First-principles data

At the HSE06 level, SnSi4Ge5 [I-4m2] shows a theoretical band gap of 0.85 eV.
According to HSE06@PBE, Al2PAs [P3m1] (-1% strain applied along the [0001] axis) has a theoretical band gap of 2.36 eV.
According to PBE, Hf2ZrNb2N5 [R3m] has a theoretical band gap of 0.00 eV.
At the LDA (VWN) level, Sb2STe2 [R3m] (remark: doubtful: the k-points may have missed a band edge, or a crossing of bands) shows a theoretical band gap of 0.44 eV.
When unstrained CaTiO3 (Pnma) is measured, the band gap is 3.49 eV. At the HSE06 level, CaTiO3 (calcium titanate) [Pnma] (at the lattice parameters of CaMnO3) shows a theoretical band gap of 4.02 eV.
According to r2SCAN, MgCd2ZnTe4 [Pm] (under 6 GPa) has a theoretical band gap of 1.81 eV.
At the PBE level, NbTaP2 [P-6m2] (-3% uniaxial strain along [1-100]) shows a theoretical band gap of 0.00 eV.
Measurements on In2Te3 (sphalerite, high-temperature, F-43m) find a band gap of 1.0 eV (298 K, approximate). According to HSEsol, In2Te3 (indium(III) telluride) [Imm2] has a theoretical band gap of 0.72 eV.
Experiment gives MgZnO2 (alloy, P63mc) a band gap of 4.5 eV (film). At the PBEsol level, MgZnO2 [R3m] (+2.4% biaxial strain in the (0001) plane) shows a theoretical band gap of 1.36 eV.
At the r2SCAN level, Ti2W2AlC3 [P3m1] (-1% strain applied along the [0001] axis) shows a theoretical band gap of 0.00 eV.
At the RPBE level, a 2D sheet of ReSTe (at the lattice parameters of NbSTe) shows a theoretical band gap of 0.00 eV.
At the WC level, In2GaP2As [P3m1] (remark: doubtful: the gap is so narrow that the bands may be crossed or inverted) shows a theoretical band gap of 0.02 eV.